Simulation summary

- AgBaNiP₂(100) in I4̄m2, t_film = 6.2 Å: PBEsol mean distance to the nearest neighbour 2.451 Å, distance between the film's outermost nuclei 4.858 Å, shortest distance between two atoms 2.172 Å
- C (carbon) in R3̄m, atomically thin sheet, N = 5 layers: r2SCAN+rVV10 (remark: doubtful) work function 4.33 eV; vs measured: C (graphene monolayer, P63/mmc): work function 4.63 eV (monolayer, ultraviolet photoelectron spectroscopy)
- H₄Li₄Rh(001) in I4/m, t_film = 8.1 Å: PBEsol surface energy 0.71 J/m2
- rutile titanium dioxide in P4₂/mnm, Ti-site Hf, substituted fraction x = 1/8: PBE lattice constant a 4.676 Å, lattice constant c 3.001 Å, mean distance from the doped site to its 6 nearest neighbours 2.075 Å, change in volume per atom 2.566 %
- Zn2STe in P3m1, (11-20) surface, 8.1 Å film: PBE (remark: doubtful: it includes the strain energy of another functional's geometry) surface energy 0.10 J/m2
- Co3NiSi2 in P21/m: PET-OMat-S (machine-learned potential) bulk modulus 211 GPa
- BiO₆Sc₃ in R3, neutral antisite Sc on the Bi sublattice, 40-atom simulation cell: PBEsol mean outward shift of the defect site's first shell of neighbours -0.173 Å, largest shift of a host atom 0.283 Å
- ordered GaP₀.₅As₀.₅ in R3m, neutral antisite Ga on the P sublattice (site 2 of 2), 32 atoms per supercell, pure elements as reference: rSCAN (remark: doubtful: it includes the strain energy of another functional's geometry) defect formation energy 2.50 eV
- ordered In₀.₅Ga₀.₅Se in P3̄m1, atomically thin sheet, N = 4 layers: PBE+D3(BJ) electron affinity 4.45 eV
- Ti2PtPdSi2 in Pmn21, (100) surface, 5.7 Å film: optB86b-vdW work function 4.67 eV
- InGaSb2 in Pmn21: r2SCAN lattice constant a 4.484 Å, lattice constant b 8.992 Å, lattice constant c 6.326 Å, density 5.574 g/cm³, mean distance to the nearest neighbour 2.695 Å, shortest distance between two atoms 2.654 Å
- AuCuSn₂ in P3m1: SCAN (remark: doubtful: it includes the strain energy of another functional's geometry) energy of formation -0.16 eV/atom
- Co₂Nb in Fd3̄m, Nb-site vanadium, substituted fraction x = 1/8: PBEsol substitution energy 0.38 eV
- ordered Si₀.₇₅Ge₀.₂₅C, atomically thin sheet: revTPSS (remark: doubtful: it includes the strain energy of another functional's geometry) energy of formation 0.34 eV/atom
- BP (boron phosphide) in P6₃/mmc, atomically thin sheet, N = 2 layers: r2SCAN hole mass (harmonic mean over directions) 0.149 m_e
- Cd₂GaIn₃S₈ in C2: PBE0 (remark: doubtful: it includes the strain energy of another functional's geometry) energy of mixing from CdIn2S4 and CdGa2S4 in the Ama2 structure 5.590 meV/atom
- N₂ThY in P4/mmm: AM05 calculated band gap 0.00 eV
- Pt₃S₂Se₄ in P3̄m1: PBE+D3(BJ) density of states within about 0.4 eV of the Fermi level 0.221 states/eV per atom
- wurtzite SiGe in P63mc, neutral Ge vacancy, 48-atom cell: PBE mean outward shift of the defect site's first shell of neighbours -0.411 Å, largest shift of a host atom 0.432 Å
- CdIn₂Se₄ (cadmium indium selenide) in I4̄2m, (101) slab, t_film = 15.9 Å: revTPSS electron affinity 4.85 eV
- In₂N₄ScY in Pmmm, neutral In vacancy defect, 32-atom simulation cell: PBEsol mean outward shift of the defect site's first shell of neighbours 0.145 Å, largest shift of a host atom 0.180 Å
- wurtzite silicon carbide, C-site B, substituted fraction x = 1/18: PBE calculated widest gap near the Fermi level 2.007 eV, calculated gap between filled and empty levels 0.000 eV; vs measured: undoped SiC (2H, P63mc): band gap 3.3 eV
- anatase-type tin dioxide(100), t_film = 8.0 Å: PBE+D3(BJ) (remark: doubtful: it includes the strain energy of another functional's geometry) surface energy 1.14 J/m2
- MgZn2O3 in R3: r2SCAN lattice constant a 5.632 Å, lattice constant c 15.52 Å
- ordered ZnS₀.₇₅Te₀.₂₅ in P3m1: RPBE mean electron mass 0.16 m_e
- Cd₂SSe₂TeZn₂ in Pmm2: r2SCAN volume 26.2 Å³/atom
- ordered SnS₁.₇₅Se₀.₂₅ in R3m, S-site Cl (site 2 of 3), substituted fraction x = 1/14: PET-OMat-S (machine-learned potential) substitution energy -0.66 eV
- BeS₂Zn in P3m1, neutral antisite Be on the S sublattice (next to 3 Be and 1 Zn), -3% biaxial strain in the (0001) plane, 36-atom supercell: PBEsol (remark: doubtful: a missing or small moment may come from starting with too little spin, or none) net spin moment of the cell 0.000 μB, largest spin moment on one atom 0.000 μB
- GeS₅Se₃Sn₃, atomically thin sheet: PBEsol (remark: doubtful) ionization energy 6.00 eV
- WSe₂ (tungsten diselenide), atomically thin sheet: revPBE ionization energy 5.01 eV
- Ga4PAs3 in Cm, (010) surface, 8.0 Å film: HSE06@PBE electron affinity 3.69 eV
- Al₅As₃PSb in P1, neutral As vacancy defect (site 1 of 3), 30 atoms per supercell, pure elements as reference: PBEsol defect formation energy 3.68 eV